First-principles data

[r2SCAN] rhombohedral Sb (space group R-3m), +2% biaxial strain in the (10-10) plane: volume = 32.4 Å^3/atom [measured: unstrained Sb (R-3m): volume 29.99 Å³/atom (78 K, diffraction)]
[PBEsol] potassium peroxide (space group P6_3/mmc, hexagonal) (remark: doubtful): hole effective mass mh* harmonically averaged over directions = 3.016 mₑ
[PET-OMAD-S (machine-learned potential)] cubic boron antimonide: Debye temperature (elastic) = 426.8 K
[LDA] LiNi2Sn (space group Fm-3m, cubic): electronic DOS in a window of about ±0.2 eV centered on the Fermi energy = 0.565 states/eV per atom, Fermi velocity averaged over the Fermi surface = 5.700 10⁵ m/s
[EAM (force field)] β1-Cu3Al (space group Fm-3m, cubic), (001) biaxial strain, ε = +2.4%: strain-induced change in total energy = 13.55 meV/atom, average of the two in-plane principal stresses (tension taken as positive) = 7.866 GPa
[PBE] cesium silver antimony chloride double perovskite (space group Fm-3m, cubic), external pressure of 6 GPa: hole effective mass mh* harmonically averaged over directions = 0.311 mₑ
[PBEsol] wurtzite beryllium oxide, external pressure of 12 GPa: calculated bandgap = 8.01 eV [measured: BeO (P63mc) at ambient pressure: band gap 10.6 eV]
[LDA] CaCu5-type LaCu5: electronic DOS in a window of about ±0.2 eV centered on the Fermi energy = 0.667 states/eV per atom